crystal & space group & theory & mean atomic volume [Å3/atom] & experiment \\
\hline
rhombohedral Na2Mn3Cl8 & R-3m, rhombohedral & r2SCAN+rVV10 & 23.4 & volume = 24.19 Å³/atom (diffraction) \\